Computed values

- Bi2O2Te (I4/mmm): PET-MAD-S 1.6 (machine-learned potential) lowest optical phonon at the zone centre (negative if imaginary) 32.51 cm⁻¹
- BaCaSn<sub>2</sub>O<sub>6</sub> (barium calcium tin oxide) (Amm2), fixed BaCaTi<sub>2</sub>O<sub>6</sub> cell: PBEsol calculated band gap 2.75 eV
- SnSi<sub>3</sub>O<sub>8</sub> (Pmm2), +1% axial strain in the [001] direction: PBE longest distance from Si to its first shell of neighbours 1.936 Å, mean transverse strain -0.353 %
- PbTiO3 (Pm-3m): PBE volume 12.5 Å³ per atom [measured: PbTiO3 (P4mm): volume 12.68 Å³/atom (298 K, diffraction)]
- AgAlO2 (P63/mmc), +4.5% biaxial strain in the (0001) plane, other dimensions held: PBEsol static permittivity 10.8
- intermetallic ScFe<sub>6</sub>Ga<sub>6</sub> (Immm): PBE energy of formation -0.31 eV per atom
- InAlPSb (P3m1): HSE06 calculated band gap 0.79 eV
- Cd<sub>2</sub>AsCl (R3m): PBEsol bulk modulus 33 GPa
- MnTl<sub>2</sub>GeTe<sub>4</sub> (I-42m), ε<sub>biax</sub> = +1.2% in the (001) plane: PBEsol lattice constant a 8.386 Å, lattice constant c 6.717 Å, density 7.360 g/cm³, mean distance to the nearest neighbour 2.820 Å, shortest distance from Mn to its first shell of neighbours 2.695 Å, longest distance from Mn to its first shell of neighbours 2.695 Å [measured: unstrained MnTl2GeTe4 (I-42m): a = 8.399, c = 6.963 Å (175 K, diffraction)]
- Ga<sub>2</sub>TeSe, two-dimensional (2D) nanosheet, uniaxially strained by +4.5% along a shortest lattice vector: LDA energy relative to the unstrained cell 12.28 meV/atom, uniaxial stress, positive in tension 2.523 N/m
- FeCoB (Fmmm): PW91 net moment 0.97 μB per atom
- Cu<sub>2</sub>ScGaO<sub>4</sub> (copper scandium gallium oxide) (P-3m1): rSCAN calculated band gap 1.37 eV